DFT results

formula & symmetry & case & theory & result & measured \\
\hline
Fe2CoGe & P4/mmm & - & r²SCAN+rVV10 & total magnetic moment per atom 1.8 μB/atom & Fe2CoGe (F-43m): saturation moment per atom 1.35 μB (polycrystal, 5 K, SQUID magnetometry at 5 T) \\
trigonal Ac$_2$O$_3$ (actinium oxide) & P$\bar{3}$m1 & under an applied pressure of 8 GPa & PET-OMat-S+D3(BJ) (machine-learned potential) & cell volume per atom 16 Å^3/atom & Ac2O3 (P-3m1) at ambient pressure: volume 18.16 Å³/atom (diffraction) \\